- monoclinic niobium(IV) oxide (NbO2) (C2/m): vdW-DF2 volume per atom 15 Å³ per atom; vs observed: NbO2 (I41/a): volume = 11.69 Å³/atom (diffraction)